DFT results

| Crystal | Space group | measured | Method | Volume per atom [Å^3/atom] |
|---|---|---|---|---|
| RbAlH4 | F-43m | - | r2SCAN | 22.3 |
| Na4AuBi5 | P4/mmm | - | r2SCAN+rVV10 | 27.3 |
| AuPH2 | P4_1 | - | r2SCAN+rVV10 | 15.3 |
| BaPbBr3Cl | P21/m | - | r2SCAN | 31.1 |
| ReAlSi | C2/m | - | r2SCAN | 13.4 |
| HfZrSbI2 | P3m1 | - | r2SCAN+rVV10 | 30.4 |
| ordered K0.25Na0.75H | R-3m | - | r2SCAN+rVV10 | 15.5 |
| AuNbO2Br4 | I4/m | - | r2SCAN+rVV10 | 24.2 |
| Pd5InBr | P4/mmm | - | PBEsol | 17.2 |
| HfRh2Be | Fm-3m | - | r2SCAN | 14.1 |
| CsCd2As2H | I4mm | - | r2SCAN | 26.2 |
| ScCoB2 | Pnma | - | r2SCAN | 10.0 |
| Ag2InS2I | Pnma | - | r2SCAN+rVV10 | 25.9 |
| LiHgB3O6 | P2_1/c | - | r2SCAN | 11.1 |
| β-Cu2HgI4 | I-42m | volume = 32.45 Å³/atom (diffraction) | r2SCAN+D4 | 32.6 |
| Th3HgC | Pm-3m | - | PBEsol | 25.1 |
| NaMgAs | P4/nmm | volume = 23.18 Å³/atom (diffraction) | HSE06 | 23.0 |
| ZnGa2GeO6 | R3 | - | r2SCAN | 9.7 |
| CaSn2F6 | Fmm2 | CaSn2F6 (P-1): volume = 16.73 Å³/atom (diffraction) | r2SCAN+rVV10 | 15.7 |
| ordered Rb0.5Na0.5F | P4/nmm | - | r2SCAN+rVV10 | 17.5 |
| Pd2PtTe4 | R-3m | - | vdW-DF-cx | 23.1 |
| NiRhZn2 | Fm-3m | - | r2SCAN | 12.5 |
| BaAuSF | Cmme | - | r2SCAN+rVV10 | 21.8 |
| Li2MgGeO4 | Pmn2_1 | - | r2SCAN | 10.7 |
| TcAl3B8 | Fmmm | - | r2SCAN | 8.4 |
| Cs2Pd3S4 | Fmmm | Cs2Pd3S4 (C2/m): volume = 25.94 Å³/atom (diffraction) | r2SCAN | 27.0 |
| C15 CaRh2 | - | - | r2SCAN | 17.6 |
| LaRh2Ga2 | P4/nmm | - | r2SCAN | 18.8 |
| Y3ONSe2 | C2/m | - | r2SCAN | 20.8 |
| Ti7Rh9 | C2/m | - | r2SCAN | 14.6 |
| Ti(SCN)2S | P1 | - | r2SCAN+rVV10 | 19.2 |
| Y2Ge2NH | R3m | - | r2SCAN | 17.8 |